1. rhombohedral tin(IV) oxide (SnO<sub>2</sub>) in #155: PBE+D3 average volume per atom 26 Å³/atom [measured: SnO2 (P42/mnm): volume = 11.92 Å³/atom (diffraction)]
2. LiScF4 in R-3m, +1.5% shear strain between [0001] and [1-100]: GGA-PBEsol (remark: doubtful) electron effective mass 7.79 m0
3. rhombohedral indium trifluoride (InF<sub>3</sub>) in #167: PBE0@PBE computed min. direct gap 7.209 eV [measured: band gap = 8.2 eV]
4. monoclinic Ge<sub>3</sub>Si<sub>3</sub>N<sub>8</sub> in #5: GGA-PBE electron effective mass 0.34 m0